When GePSe3 (amorphous) is measured, the density is 3.9 g/cm³ (glass).
Task: estimate the DFT (PBE) result for GePSe3 (P2_1/c).
Answer: D_calc 4.307 g/cm3, average distance from each atom to its closest neighbor 2.302 Å, unit-cell parameter a 6.789 Å, unit-cell parameter b 7.752 Å, lattice parameter c 12.00 Å and lattice angle β of the conventional cell 123.7 °

Q: What does DFT (PBEsol) give for TaNbC2 (R-3m)?
A: The ΔHf is -0.66 eV/atom.

Q: What does DFT (PBEsol) give for LuInGa2O6 (P-3m1) (same cell size and shape as ScInGa2O6)?
A: The lowest zone-center optical phonon frequency (negative if imaginary) is 78.00 cm⁻¹, the mean high-frequency relative permittivity is 4.269, the direction-averaged n(0) is 2.066 and the linear birefringence (e-ray index minus o-ray index) is -0.007.

Task: estimate the GW (G0W0 from PBE) result for HfAsI (P3m1) (+1% biaxial strain in the (0001) plane).
Answer: calculated lowest direct bandgap 2.496 eV

As measured, unstrained PbFCl (P4/nmm) has a refractive index of 2.15 (single crystal, at 420 nm).
Q: What does DFT (PBE) give for matlockite (PbFCl) (P4/nmm) (-3% (001) biaxial strain)?
A: The lowest zone-center optical phonon frequency (negative if imaginary) is 42.46 cm⁻¹, the mean high-frequency relative permittivity is 4.512, the direction-averaged n(0) is 2.124 and the linear birefringence (e-ray index minus o-ray index) is -0.193.

Q: What does optB88-vdW give for Ta2NbMoC4 (Cm) (remark: doubtful: it includes the strain energy of another functional's geometry)?
A: The ΔHf is -0.51 eV/atom.

Q: What does DFT (PBE) give for In2AlNAs2 (P3m1) (at 4.5 GPa)?
A: The density of states N(E) averaged over approximately EF ± 0.2 eV is 0.160 states/eV per atom.

Q: What does DFT (r2SCAN) give for ScB4Al3N8 (Pm)?
A: The ⟨d⟩ from the B site to its 4 NNs is 1.672 Å.

Experimentally, TiO2 (P42/mnm) has a smallest direct gap of 3.2 eV (rutile).
Task: estimate the GW (G0W0 from LDA) result for rutile TiO2 (P42/mnm).
Answer: calculated lowest direct bandgap 3.254 eV

In experiments on La3Tl (Pm-3m), the band gap is 0 eV (L1_2, AuCu3 type, a metal, no gap).
Q: What does DFT (r2SCAN) give for La3Tl (Pm-3m)?
A: The calculated energy band gap is 0.00 eV.

Q: What does GLLB-SC give for In3GaSe3S (P3m1) (-0.5% (0001) biaxial strain)?
A: The hole effective mass (harmonic mean over directions) is 0.257 m0.

In experiments on In0.5Al0.5N (alloy, wurtzite, P63mc), the optical gap is 2.56 eV (film, sputtered on sapphire, degenerate n-type 10^20-10^21 cm-3, Burstein-Moss shifted).
Task: estimate the BLYP+D3 result for ordered In0.5Al0.5N (P3m1) (+3% [0001] uniaxial strain, lateral dimensions fixed).
Answer: calculated lowest direct bandgap 0.364 eV

Q: What does PET-MAD-S 1.6 (machine-learned potential) give for fluorite-type SiO2 (Fm-3m)?
A: The energy relative to the P3221 phase is 1348 meV per atom.

Q: What does PET-OMat-S (machine-learned potential) give for RuCoNi2Si8 (Cm) (+1.8% shear strain between [100] and [010])?
A: The strain energy per atom is 0.538 meV per atom and the τ_shear is 0.721 GPa.

Task: estimate the HSE06@PBE result for AgInClBr (Amm2) (-0.5% [100] uniaxial strain).
Answer: calculated energy band gap 1.76 eV

When YCd3 (Fm-3m) at ambient pressure is measured, the volume is 25.45 Å³/atom (diffraction).
Task: estimate the r²SCAN+rVV10 result for YCd3 (Fm-3m) (2 GPa).
Answer: volume per atom 21.7 Å³/atom